First-principles data

1. InGa$_{2}$N$_{3}$ (I$\bar{4}$m2), neutral In vacancy, 30-atom simulation cell: LAK net spin moment of the cell 3 μB, largest spin moment on one atom 0.482 μB
2. 2H-MoTe2 (P63/mmc): r2SCAN+rVV10 mean electron effective mass 0.51 electron masses
3. NbW2MoS8 (P3m1): rev-vdW-DF2 (remark: doubtful) density of states within about 0.4 eV of the Fermi level 0.189 states/eV per atom
4. ZrAsBr (P3m1), 2D slab, layer count 5: MACE-MPA-0+D3(BJ) (machine-learned potential) cleavage energy 0.56 J/m²
5. MoSeTe (R3m): LDA volume 22.0 Å³ per atom
6. umangite (Cu$_{3}$Se$_{2}$), substitutional Cl impurity at the Se site, with 25% chlorine: WC density of states within about 0.4 eV of the Fermi level 0.475 states/eV per atom
7. CrAu$_{4}$ (110) surface (I4/m), 13.9 Å thin film: PBE net magnetic moment 0.81 μB per atom
8. B3 aluminum monophosphide (110) surface, 5.8 Å thin film: MACE-MPA-0+D3(BJ) (machine-learned potential) surface energy 1.10 J/m²
9. zinc monosulfide (Cm), neutral S vacancy (site 4 of 5), 30-atom host supercell, Zn-rich regime: PBE formation energy 1.95 eV
10. HfZrRu2Sb2 (R3m), (11-20) surface, 6.6 Å film: PBEsol (remark: doubtful: the cell's symmetry or starting geometry may have kept it from a lower structure) work function 4.02 eV
11. Zn3SO2 (Cmc21), (110) surface, 10.2 Å film: rev-vdW-DF2 (remark: doubtful: it includes the strain energy of another functional's geometry) surface energy 0.76 J/m²
12. Ga$_{4}$Se$_{3}$S (P3m1), neutral Se vacancy (site 3 of 3), 32-atom simulation cell: LDA computed gap between filled and empty levels 0.269 eV
13. Zn$_{2}$InAl$_{3}$O$_{8}$ (Cm): PBE lattice constant a 17.25 Å, lattice constant b 3.179 Å, lattice constant c 5.543 Å
14. PdCoO$_{2}$ delafossite (11$\bar{2}$0) surface, 4.2 Å thin film: PBE (remark: doubtful: it includes the strain energy of another functional's geometry) surface energy 1.49 J/m²
15. InGaAlN$_{3}$ (11$\bar{2}$0) surface (P3m1), 4.9 Å thin film: HSE06@PBE computed smallest direct gap 1.726 eV
16. InGa$_{3}$SeS$_{3}$ (P3m1), substitutional I impurity at the Se site, 1 of 4 replaced: PBEsol+D3(BJ) (remark: doubtful: the moment doesn't fit the electron count, so bands are partly filled on this k-mesh) net spin moment of the cell 0.555 μB, largest spin moment on one atom 0.037 μB
17. Li$_{5}$ReO$_{6}$ (C2/m): PBEsol density 5.127 g/cm³, mean distance to the nearest neighbour 1.957 Å, lattice constant a 5.030 Å, lattice constant b 8.684 Å, lattice constant c 5.000 Å, β of the conventional cell 109.9 ° [expt.: a = 5.065, b = 8.731, c = 5.028 Å (298 K, neutron powder diffraction, on the paper's own axes)]
18. hexagonal zinc metatitanate, substitutional Sn impurity at the Ti site, 1 of 8 replaced: PBE0+D3(BJ) computed widest gap near the Fermi level 5.593 eV, computed gap between filled and empty levels 5.593 eV [expt.: undoped ZnTiO3 (R-3): band gap = 3.06 eV]
19. C15 TaV$_{2}$ (Fd$\bar{3}$m), neutral vanadium vacancy, 24-atom simulation cell: PBE (remark: doubtful) density of states within about 0.4 eV of the Fermi level 1.091 states/eV per atom
20. Co$_{2}$IrAl$_{3}$ (P$\bar{3}$m1): MACE-MPA-0 (machine-learned potential) formation energy -0.72 eV per atom
21. silver antimony ditelluride (R$\bar{3}$m), substitutional Pb impurity at the Ag site, 1 of 7 replaced: PBE substitution energy -0.17 eV
22. MoAl$_{12}$ (001) surface (Im$\bar{3}$), 11.4 Å thin film: LDA work function 4.00 eV
23. SnSi$_{6}$C$_{7}$ (R3m), substitutional N impurity at the C site (site 2 of 7), with 4.76% nitrogen: PBE lattice constant a 3.163 Å, lattice constant c 54.47 Å, mean distance from the doped site to its 4 nearest neighbours 1.941 Å, change in volume per atom -0.442 %
24. CdSbS$_{2}$Br (C2/m), substitutional Na impurity at the Cd site (next to 4 Br and 2 S), 1 of 6 replaced: WC (remark: doubtful: it includes the strain energy of another functional's geometry) substitution energy -0.14 eV
25. RhCo (11$\bar{2}$0) surface (R$\bar{3}$m), 5.2 Å thin film: r2SCAN work function 4.39 eV
26. NbMoS2Se2 (P-6m2): TPSS density of states within about 0.4 eV of the Fermi level 0.494 states/eV per atom
27. LaYNb2O8 (C2), P substituting for O (site 2 of 4), 12.5% P: mBJ net spin moment of the cell 1 μB, largest spin moment on one atom 0.341 μB
28. Ta$_{2}$NbC$_{3}$ (100) surface (C2/m), 20.0 Å thin film: PBEsol mean distance to the nearest neighbour 2.178 Å, distance between the film's outermost nuclei 17.88 Å, shortest distance between two atoms 2.062 Å
29. WMoO$_{4}$ (Cmmm): PBEsol formation energy -1.98 eV per atom
30. wurtzite gallium(III) antimonide: PBEsol formation energy -0.11 eV per atom [expt.: GaSb (F-43m): formation enthalpy = -41.9 kJ/mol, or -0.217 eV per atom]
31. alpha-GeSe (Pnma), sheet, 2 layers: PW91 ionization potential 4.61 eV [expt.: GeSe (orthorhombic (GeS-type, Pnma)): ionisation energy = 5.47 eV (photoemission)]
32. Ag2GaVTe4 (I-4), neutral Ag vacancy (site 2 of 2), 32-atom cell, from the pure elements: MACE-MPA-0 (machine-learned potential) formation energy 0.25 eV